crystal	symmetry	method	bulk modulus [GPa]	expt.
ferroelectric LiNbO<sub>3</sub>	R3c	r2SCAN0	124	bulk modulus 114.9 GPa (trigonal, single crystal, 293 K, Hill average of single-crystal constants, adiabatic, resonance)
tetragonal CsPb<sub>2</sub>Br<sub>5</sub>	-	rVV10	20	bulk modulus 11.5 GPa (tetragonal layered, high-pressure diffraction)
orthorhombic K<sub>2</sub>SO<sub>4</sub>	-	PBEsol	31	-
orthorhombic GdFeO3	-	optB86b-vdW	176	bulk modulus 182.9 GPa (orthorhombic perovskite, single crystal, high-pressure single-crystal X-ray diffraction)
scheelite-type BaWO<sub>4</sub>	-	PBE+U	55	bulk modulus 57 GPa (scheelite, powder x-ray diffraction under pressure)
fluorite EuF<sub>2</sub>	-	rev-vdW-DF2	72	bulk modulus 64.4 GPa (fluorite, single crystal, 300 K, adiabatic, from single-crystal constants, ultrasonic pulse)
ZrSiO<sub>4</sub>	I4<sub>1</sub>/amd	MS2	223	bulk modulus 225 GPa (zircon)
Ca<sub>2</sub>CuO<sub>3</sub>	Immm	HSE06+D3, Reuss's bound, as under hydrostatic pressure	127	-
CeCu2Si2	I4/mmm, no. 139	r2SCAN, Reuss's bound at 300 K	108	bulk modulus 125 GPa
GdB<sub>6</sub>	Pm-3m	LDA	183	bulk modulus 190 GPa (single crystal, 298 K, X-ray compression)
fcc Ca	Fm-3m	B3LYP	16	bulk modulus 17.6 GPa
bcc Mo	-	BEEF-vdW	257	bulk modulus 272 GPa (body-centred cubic, XRD in diamond-anvil cell)
MnP-type NiSi	Pnma	BEEF-vdW	161	bulk modulus 165 GPa (powder, 300 K, synchrotron X-ray diffraction in a diamond anvil cell)
O'3-NaNiO2	C2/m	r2SCAN+D4	133	bulk modulus 119.6 GPa (monoclinic Jahn-Teller distorted layered, 290 K, high-pressure neutron powder diffraction)
Cr<sub>2</sub>GaC	P6<sub>3</sub>/mmc	r2SCAN+rVV10	147	bulk modulus 188 GPa (MAX phase)
spinel ZnGa2O4	Fd-3m	PBEsol	187	bulk modulus 233 GPa (spinel)
LuNi<sub>2</sub>B<sub>2</sub>C	I4/mmm	HSE06	198	-
wurtzite BeO	-	rVV10	210	bulk modulus 214 GPa (ultrasonics)
akimotoite (MgSiO3)	R-3	BEEF-vdW	188	bulk modulus 210 GPa (ilmenite, 298 K, adiabatic)
alpha-Gd	-	r2SCAN0	39	bulk modulus 38.32 GPa (hcp, 293 K)
β-HfB<sub>2</sub>O<sub>5</sub>	-	RPBE	204	bulk modulus 223 GPa (single crystal, synchrotron single-crystal X-ray diffraction in a diamond anvil cell)
C15 NbCr2	Fd-3m	PBEsol	247	bulk modulus 229.4 GPa (experiment quoted from Chu et al. 1995)
Tl	P6<sub>3</sub>/mmc	rev-vdW-DF2	31	bulk modulus 35.9 GPa (298 K, isothermal)
wolframite InNbO<sub>4</sub>	-	r2SCAN+D4	184	bulk modulus 179 GPa (powder, synchrotron X-ray diffraction under pressure)
LiCaAlF6	P-31c	r²SCAN	75	-
portlandite (Ca(OH)<sub>2</sub>)	-	AM05, Reuss's bound, as under hydrostatic pressure	25	bulk modulus 32.2 GPa (single crystal, Brillouin scattering)
fluorite-type AuGa<sub>2</sub>	-	PET-OMAD, Reuss's bound at 300 K, on a structure that the potential relaxed and DFT didn't	80	-
chalcopyrite CuGaTe<sub>2</sub>	-	PET-OMAD, Reuss's bound at 300 K, on a structure that the potential relaxed and DFT didn't	52	bulk modulus 51.5 GPa (from speeds of sound)
CsCl-type TmCd	Pm-3m	r2SCAN+rVV10	70	-
beta-GaS	P63/mmc	PBEsol	22	bulk modulus 37 GPa
rhombohedral BiFeO<sub>3</sub>	-	r2SCAN, Reuss's bound, as under hydrostatic pressure	106	bulk modulus 100 GPa (powder, synchrotron XRD in a diamond anvil cell at room temperature)
BiMn<sub>2</sub>O<sub>5</sub>	Pbam	rVV10, Reuss's bound, as under hydrostatic pressure	141	bulk modulus 138 GPa (synchrotron powder XRD in diamond anvil cell)